First-principles data

Compound	Symmetry	Case	Method	Remark	Result	experiment
Au2TiAl	P4/mmm, tetragonal	-	DFT (r2SCAN)	-	volume 16.5 Å³ per atom	-
Ga3BP4	P-4m2	+2.25% biaxial strain in the (001) plane	MACE-MPA-0+D3(BJ) (machine-learned potential)	without LO-TO splitting	highest zone-center phonon 504 cm⁻¹	-
Pt3Ag2Cu	P-3m1, trigonal	under uniaxial strain of +1% in the [11-20] direction	hybrid DFT (HSE06)	-	volume 15.3 Å³ per atom	-
MgCdAs4	F222	-	DFT-PBEsol	-	shear modulus (Hill average) 17.55 GPa; Young's modulus (Hill average) 46.35 GPa; highest zone-centre vibration of the computed cell 295.8 cm⁻¹; energy of mixing from CdAs2 and MgAs2 in the I4122 structure 0.967 meV/atom; Poisson's ratio (Hill average) 0.321; longitudinal speed of sound in a polycrystal 3.649 km/s	-
V6PtSi	Pm-3	-	PET-OMAD-S (machine-learned potential)	-	longitudinal speed of sound in a polycrystal 6.261 km/s; transverse speed of sound in a polycrystal 3.367 km/s; elastic Debye temperature 476.4 K	-
MoP	P-6m2, hexagonal	strained +4.5% in shear between [0001] and [11-20]	HSE12s	-	lowest optical phonon at the zone centre (negative if imaginary) 383.7 cm⁻¹	-
GaB3N4	Cm, monoclinic	-	DFT (r2SCAN)	-	density 4.532 g/cm³; mean distance to the nearest neighbour 1.601 Å; lattice constant a 10.07 Å; lattice constant b 2.691 Å; lattice constant c 4.785 Å; β of the conventional cell 116.6 °	-
RaSr2Se3	P-3m1, trigonal	-	vdW-DF2	-	electron effective mass 0.44 electron masses	-
ZrInSn	Cmcm, orthorhombic	-	DFT (LDA)	-	theoretical band gap 0.00 eV	-
CaCo2SiSb	I4mm, tetragonal	(001) in-plane biaxial strain of +1.2%	DFT (r2SCAN)	-	density of states within about 0.2 eV of the Fermi level 0.617 states/eV per atom; energy relative to the unstrained cell 2.557 meV/atom; mean in-plane stress, positive in tension 1.869 GPa	-
Ni5Al	Cmmm, orthorhombic	under uniaxial strain of -1.5% in the [001] direction	DFT (r2SCAN)	-	longest distance from Ni to its first shell of neighbours 2.517 Å; mean transverse strain 0.583 %	-
YAgSe2	C2/m, monoclinic	-	DFT-PBEsol	-	mean electronic relative permittivity 8.684; long-wavelength refractive index (mean over directions) 2.947	-
KNaS	P63/mmc, hexagonal	-	MACE-MPA-0 (machine-learned potential)	-	lowest optical phonon at the zone centre (negative if imaginary) 31.23 cm⁻¹	-
Mg2PbSe3	C2/m, monoclinic	-	MACE-MPA-0+D3(BJ) (machine-learned potential)	-	volume 22.9 Å³ per atom	-
Ca2Rh3Cd	R-3m, rhombohedral	constrained to the Ca2Rh3Zn lattice	hybrid DFT (HSE06)	-	lowest optical phonon at the zone centre (negative if imaginary) 66.89 cm⁻¹	-
K2TeO4	I4/mmm, tetragonal	-	DFT (r2SCAN)	-	volume 14.9 Å³ per atom	K2TeO4 (Pnma): volume 18.52 Å³/atom (diffraction)
Na3H2At	I4/mmm, tetragonal	(001) in-plane biaxial strain of -1%	rev-vdW-DF2	-	volume 21.2 Å³ per atom	-
CaMg2NP	P4/mmm	-	DFT (LDA)	-	volume 15.8 Å³ per atom	-
RbAg2RhF6	R-3, rhombohedral	(11-20) biaxial strain, ε∥ = +1.6%, ε⊥ = 0	r2SCANh	-	theoretical band gap 3.23 eV	-
Ge3C	R-3m, rhombohedral	-	mTASK	-	theoretical band gap 0.00 eV	-
SrCu2SiS4	I-42m, tetragonal	(001) in-plane biaxial strain of +2.4%	r2SCAN+D3(BJ)-ATM	-	energy relative to the unstrained cell 6.376 meV/atom; mean in-plane stress, positive in tension 2.271 GPa	-
1T-SnSe2	P-3m1	-1.5% biaxial strain in the (0001) plane	HSE12s	-	theoretical smallest direct gap 1.842 eV	unstrained SnSe2 (CdI2 type, P-3m1): smallest direct gap 1.97 eV (single crystal, 77 K, allowed direct transitions, optical absorption edge)
TiCuIn	P63/mmc	-	DFT (r2SCAN)	-	lowest optical phonon at the zone centre (negative if imaginary) 78.74 cm⁻¹	-
Sr2SSe	R3m, rhombohedral	-	hybrid DFT (HSE06)	-	theoretical smallest direct gap 3.763 eV	-
PbZnSSe	P3m1, trigonal	-	PET-OMAD-S (machine-learned potential)	-	formation energy -0.57 eV per atom	-
Be3ZnSeTe3	Pm, monoclinic	(100) biaxial strain, ε∥ = +2%, ε⊥ = 0	DFT-PBEsol	-	theoretical band gap 1.49 eV	-
La2NiRhGe6	Amm2, orthorhombic	-	DFT-PBEsol	-	density of states within about 0.4 eV of the Fermi level 0.327 states/eV per atom; shear modulus (Hill average) 50.03 GPa; Young's modulus (Hill average) 129.6 GPa; highest zone-centre vibration of the computed cell 270.4 cm⁻¹; energy of mixing from LaRhGe3 and LaNiGe3 in the I4mm structure -1.475 meV/atom; Poisson's ratio (Hill average) 0.295	-
Mg3NCl2I	Pm, monoclinic	-	r2SCAN+rVV10	-	electron effective mass 0.32 electron masses	-
IrAg5	Cmmm, orthorhombic	-	DFT-PBEsol	-	formation energy 0.27 eV per atom	-
TiVSi2	Immm, orthorhombic	-	DFT-PBEsol	-	lattice constant a 3.418 Å; lattice constant b 4.222 Å; lattice constant c 7.431 Å; density 4.800 g/cm³; mean distance to the nearest neighbour 2.517 Å	-
Te3SeO8	Pm, monoclinic	-	r2SCAN+D3(BJ)	-	mean distance from Se to its 3 nearest neighbours 1.735 Å; mean distance from Te to its 3 nearest neighbours 1.912 Å	-
Co4Ge	I4/m, tetragonal	-	hybrid DFT (HSE06)	-	density of states within about 0.4 eV of the Fermi level 0.254 states/eV per atom; spin polarisation near the Fermi level -2.81 %; largest spin moment on one atom 1.867 μB	-